DFT results

r2SCAN run on Y5GeS4 [I4/m] finished: volume = 22.1 Å³/atom
r2SCAN+rVV10 run on bismuth zinc vanadium oxide BiZn2VO6 [P-1, no. 2] finished: volume = 12.8 Å³/atom
r2SCAN+U run on copper mercury manganese oxide CuHgMn2O6 [C2/m, no. 12] finished: volume = 14.3 Å³/atom
r2SCAN+rVV10 run on Pb2YSbO6 [C2/c] finished: volume = 14.3 Å³/atom; vs observed: volume 14.33 Å³/atom (300 K, diffraction)